| Formula | Symmetry | System | lab value | Method | Remark | Result |
|---|---|---|---|---|---|---|
| Hf5N8Sc2Ti | No. 123 | - | - | DFT-LDA | - | D_calc 10.96 g cm⁻³; E_hull (compound itself excluded from the hull) 17 meV per atom; density of states at the Fermi level 0.30 per eV per atom |
| Lu2O4 | No. 12 | - | - | r²SCAN | - | modulus of rigidity (G) 78 GPa; Young's modulus 203 GPa |
| Mg5Mn2O8 | Immm | - | - | r2SCAN+U | - | enthalpy of formation -2.69 eV per atom |
| Mo3S20Se2 | No. 1 | - | - | r2SCAN+rVV10 | - | D_calc 2.89 g cm⁻³; E_hull (compound itself excluded from the hull) 31 meV per atom; cohesive energy E_c 3.72 eV per atom |
| Ga10O19Si2 | No. 36 | - | - | HSE | - | computed smallest direct band-gap energy E_g,dir 4.19 eV; computed E_g (with SOC) 4.15 eV |
| SbTe3 | No. 164 | (10-12) face | - | r2SCAN+rVV10 | - | specific surface energy 0.29 J m⁻² |
| DyNaS2 | No. 166 | - | - | HSE | 4f levels left out | computed bandgap energy 3.16 eV |
| HfZrO4 | Cmmm | - | - | r²SCAN | - | Wulff-shape surface energy Σγ_hkl A_hkl/ΣA_hkl 1.39 J m⁻²; area fraction of the dominant facet family in the Wulff shape 35 %; flatness of the minimum-surface-energy crystal shape 1.01; elongation of the equilibrium crystal habit 1.27; Wulff shape sphericity Ψ 0.92; E_f of a 5 nm nanoparticle -3.576 eV per atom |
| BaAl2ZrO6 | C2/c | - | - | r²SCAN | - | cell volume per atom 14.2 Å3/atom |
| Ga4Hf12N9Y6 | No. 12 | (101) face | - | r²SCAN | - | E_vac − E_F 3.56 eV |
| LiMg3N4SrY | No. 11 | - | - | HSE | - | computed smallest direct band-gap energy E_g,dir 2.97 eV; computed E_g (with SOC) 2.94 eV |
| CASN | No. 9 | - | CaAlSiN3 (Cmc21): optical gap 5.3 eV (powder, absorption edge, approximate, diffuse reflection) | DD-r2SCANH | - | computed bandgap energy 5.59 eV |
| CsSbH2 | Amm2 | - | - | r2SCAN+rVV10 | - | cell volume per atom 26.6 Å3/atom |
| N4Ti5 | No. 87 | (001) face | - | RPBE | - | CO adsorption energy (RPBE) -2.31 eV |
| CaSSeSr | No. 160 | - | - | HSE06+D3 | - | enthalpy of formation -2.40 eV per atom |
| N16Ta3Zr13 | No. 221 | V(N)^{×} | - | r²SCAN | - | total magnetic moment change ΔM upon vacancy formation 0.00 μB |
| V2MoO8 | Cmm2 | - | volume 13.18 Å³/atom (diffraction) | r2SCAN+rVV10 | - | cell volume per atom 12.9 Å3/atom |
| B18F2Li6MgNaV8 | No. 156 | - | - | r²SCAN | - | D_calc 3.42 g cm⁻³; E_hull (compound itself excluded from the hull) 30 meV per atom; cohesive energy E_c 5.40 eV per atom; density of states at the Fermi level 0.31 per eV per atom |
| Ag8CdGa6Mg16PbS32 | No. 1 | (1-10) face | - | r²SCAN | - | specific surface energy 0.57 J m⁻² |
| C4Sn3Ta2Ti4 | No. 187 | (0001) face, slab: large | - | RPBE | - | H adsorption energy (RPBE) 0.29 eV; O adsorption energy (RPBE) 1.16 eV; RPBE adsorption energy difference E_ads(H) − E_ads(O) -0.87 eV |
| Cs2Mo3O10 | No. 15 | V(O)^{×}, O-rich regime | - | r²SCAN | - | defect formation enthalpy ΔH_f 3.56 eV |
| Ba7IKO16TeV4 | No. 8 | - | - | r²SCAN | - | modulus of rigidity (G) 15 GPa; Young's modulus 39 GPa |
| Al5Ti3 | No. 12 | (11-1) face | - | r²SCAN | - | specific surface energy 1.60 J m⁻² |
| hexagonal ditantalum nitride | No. 162 | dilute Na solute | - | r²SCAN | - | ΔH_sol(Na on Ta site) 1.97 eV; E_sol(Na_Ta) at the solubility limit 1.97 eV; relaxation volume of Na on the Ta site 1.1 Å³; Na_Ta–vacancy binding energy -0.01 eV |